First-principles data

With CHGNet 0.3.0 (machine-learned potential), we obtain for SbFeO3 [Pm] (remark: not the ground state) a min. optical phonon freq. at Γ (imag. as negative) of -125.1 cm-1.

With DFT (r2SCAN), we obtain for Fe5Sn [P-3m1] an E_f of 0.05 eV atom⁻¹.

With DFT-LDA, we obtain for InSnTe [R-3m] a min. optical phonon freq. at Γ (imag. as negative) of 29.86 cm-1.

Calculations on NbV2C [Cmcm] with PET-OMat-S (machine-learned potential) yield a K0 of 247 GPa.

Calculations on Ag4S3O3 [P1] with DFT (PBEsol) yield a mean atomic volume of 16.2 Å³/atom.

In the lab, unstrained Cu2CdGeSe4 (Pmn21) shows a highest zone-centre phonon of 277 cm⁻¹ (powder, 295 K, micro-Raman). Calculations on stannite Cu2CdGeSe4 [I-42m] (-3.6% (001) biaxial strain) with AM05 (remark: without LO-TO splitting) yield a maximum zone-center phonon frequency (no LO-TO splitting) of 261 cm-1.

Calculations on CoAuIn3 [P3m1] with MS2 yield an E_f of -0.07 eV atom⁻¹.

Calculations on ScSBr [C2/m] with r2SCAN+D3(BJ) yield an E_f of -2.11 eV atom⁻¹.

Calculations on KScSe2 [R-3m] with DFT (r2SCAN) yield a density ρ of 3.848 g/cm³, a mean nearest-neighbour (NN) spacing of 2.870 Å, a lattice constant a of 3.995 Å, a cell length c of 22.66 Å and an average nearest-neighbor distance at the 3-coordinate Se site of 2.741 Å.

Calculations on Rb4TeSe [P4/mmm] with HISS+SOC (remark: without LO-TO splitting) yield a maximum zone-center phonon frequency (no LO-TO splitting) of 98 cm-1.

Calculations on Ga4AlN3Sb2 [R3m] with DFT (PBEsol) yield a min. optical phonon freq. at Γ (imag. as negative) of -25.40 cm-1.

Calculations on In2Al2SbAs3 [P-4m2] with DFT (PBEsol) yield a G_Hill of 29.07 GPa, a VRH Young's modulus of 74.99 GPa, a C11 of 107.1 GPa, a C12 of 27.65 GPa and a C13 of 46.11 GPa.